First-principles data

In5P4Sb (Cm) by PET-OMAD-S (machine-learned potential) → formation enthalpy -0.16 eV/atom
Ti2ZnIn (P4/mmm) by HSEsol → compression modulus 120 GPa
TaVN (P-3m1), on the lattice of TaNbN by DFT (PBEsol) → electronic density of states near the Fermi level (within about 0.2 eV) 0.557 states/eV per atom, isotropically averaged Drude plasma energy 4.327 eV, ħω_p,ab 4.330 eV, intraband plasma frequency ωp (E ∥ c) 4.320 eV, mean ρ0 × λ over crystal directions 12.27 10⁻¹⁶ Ω m², resistivity–mean free path product in the basal plane 11.66 10⁻¹⁶ Ω m²
HfTaF6 (Fm-3m) by SCAN (remark: doubtful: a missing or small moment may come from starting with too little spin, or none) → electronic density of states near the Fermi level (within about 0.2 eV) 1.070 states/eV per atom
MgHg2ZnTe3S (Cm) by DD-r2SCANH → calculated electronic band gap 1.31 eV
HfAu2 (I4/mmm) by DFT (PBEsol) → e-ph resistivity at 300 K (I ∥ ab) 47.63 μΩ cm, phonon-limited electrical resistivity ρc at 300 K 54.52 μΩ cm, electron-phonon coupling strength λ 0.400, electronic mean free path ℓ at 300 K 6.475 nm
Zr2SSeTe2 (P3m1), at 1.5 GPa by r2SCAN+D3(BJ) → electronic density of states near the Fermi level (within about 0.2 eV) 0.152 states/eV per atom
Hf3TaCN3 (Pmmm) by MS0 → formation enthalpy -1.35 eV/atom
GaAl3N4 (R3m), +2% biaxial strain in the (0001) plane, other dimensions held by HSE06 hybrid DFT → calculated min. direct gap 4.223 eV [lab value: Al0.75Ga0.25N (alloy, wurtzite, P63mc): band gap 5.25 eV (film, 300 K, deep-UV photoluminescence)]
Cu2InAlSSe3 (P1) by HSE06 hybrid DFT → calculated electronic band gap 1.63 eV
MgLaCuP2 (P3m1), -2.4% biaxial strain in the (11-20) plane by OFR2 → strain energy 12.75 meV/atom, direction-averaged in-plane stress σip (positive for tension) -4.254 GPa
BaAu2As2 (P2_1/m) by DFT (PBEsol) → electronic density of states near the Fermi level (within about 0.2 eV) 0.380 states/eV per atom, G_VRH 29.66 GPa, Young's modulus E in the Hill approximation 79.41 GPa, VRH Poisson's ratio 0.339, longitudinal sound speed in the polycrystalline material 3.471 km s⁻¹, vt (polycrystal) 1.714 km s⁻¹
MgB2GeN4 (I-42m) by M11-L → calculated min. direct gap 3.990 eV
BaSrB2Se5 (P1) by MACE-MPA-0 (machine-learned potential) → lowest optical phonon frequency at Γ (imaginary shown as negative) 42.97 cm^-1
Cs2Pb2BrCl5 (Cm) by r2SCAN meta-GGA → lowest optical phonon frequency at Γ (imaginary shown as negative) 25.42 cm^-1, average electronic part of the relative permittivity 3.361, isotropically averaged refractive index n(λ → ∞) 1.833
LaNiGa (C2/m) by r2SCAN+rVV10 → electronic density of states near the Fermi level (within about 0.2 eV) 0.657 states/eV per atom
KTl2InBr4 (P2/m), -0.8% biaxial strain in the (100) plane by HSE06 hybrid DFT → calculated electronic band gap 2.44 eV
MgIn2ZrN4 (I-42m) by PBE0 → calculated min. direct gap 3.710 eV
Ta4CuNi2 (Cmmm) by PET-OMat-S (machine-learned potential) → formation enthalpy -0.13 eV/atom
Ti5NbC3 (P31m) by HSE06 hybrid DFT (remark: without LO-TO splitting) → maximum zone-center phonon frequency (no LO-TO splitting) 675 cm^-1
Hg3Mg3Se5Te (P3m1) by DFT (PBEsol) → lowest optical phonon frequency at Γ (imaginary shown as negative) 16.07 cm^-1
Ba4Hf3O10 (I4/mmm), +2.25% shear strain between [100] and [001] by DFT (PBEsol) (remark: without LO-TO splitting) → maximum zone-center phonon frequency (no LO-TO splitting) 709 cm^-1
LiMoOsGa (F-43m) by HSE06 hybrid DFT → VRH Poisson's ratio 0.310, longitudinal sound speed in the polycrystalline material 5.515 km s⁻¹, vt (polycrystal) 2.896 km s⁻¹, θD from the mean sound velocity 404.2 K
InAlS3 (R3m) by PET-OMat-S+D3(BJ) (machine-learned potential) → lowest optical phonon frequency at Γ (imaginary shown as negative) 49.68 cm^-1
Heusler MnFe2Si, +1.6% biaxial strain in the (110) plane, other dimensions held by WC → electronic density of states near the Fermi level (within about 0.2 eV) 1.007 states/eV per atom, average band velocity magnitude at EF 1.309 10⁵ m/s, spin polarization near EF 97.56 %, highest spin moment of any atom 2.381 μB
In3GaP3As (Pm), -0.75% biaxial strain in the (001) plane by PET-OMAD-S+D3(BJ) (machine-learned potential) → average volume per atom 23.7 Å^3/atom
Mg2RuIn (P6_3/mmc) by DFT (PBEsol) → elastic tensor component C33 140.6 GPa, elastic tensor component C44 27.98 GPa, VRH Poisson's ratio 0.338, longitudinal sound speed in the polycrystalline material 4.701 km s⁻¹, vt (polycrystal) 2.325 km s⁻¹, θD from the mean sound velocity 290.8 K
Bi4O7 (P-1) by r2SCAN meta-GGA → lowest optical phonon frequency at Γ (imaginary shown as negative) 51.50 cm^-1, average electronic part of the relative permittivity 6.093, isotropically averaged refractive index n(λ → ∞) 2.468
Sc2AlN3 (Immm), +3.6% uniaxial strain along [010] by DD-RSH-CAM → calculated electronic band gap 1.83 eV
BaMg4GeSi2 (P4/mmm) by PET-OMat-S (machine-learned potential) → formation enthalpy -0.32 eV/atom
AgLaSn (P6_3/mmc), on the lattice of MgLaSn by HSE06 hybrid DFT → electronic density of states near the Fermi level (within about 0.2 eV) 0.260 states/eV per atom
Na2Li2SnO4 (C2/m) by SevenNet-l3i5+D3(BJ) (machine-learned potential) (remark: without LO-TO splitting) → maximum zone-center phonon frequency (no LO-TO splitting) 617 cm^-1